Simulation summary

Within DFT-PBEsol, RbNaCa2P2 (space group No. 99) (remark: doubtful) is found to have an average electron effective mass of 0.28 mₑ.
Within DFT (r2SCAN), Bi2S3 (bismuth sulfide) (space group No. 167) is found to have a cell volume per atom of 27.8 A^3/atom. Experiment gives Bi2S3 (Pnma) a volume of 25.36 Å³/atom (diffraction).
CrRh3 (space group Pm-3m) was studied in r²SCAN-L, where its N(E) within ~0.2 eV of E_F equals 1.058 states/eV per atom, its Fermi velocity averaged over the Fermi surface equals 4.620 10⁵ m/s, its spin polarization ratio near the Fermi energy equals 24.17 % and its maximum site-projected spin moment equals 2.360 μ_B.
Within DFT (r2SCAN), B3AsPSb (space group Cm) is found to have a calculated band-gap energy of 0.82 eV.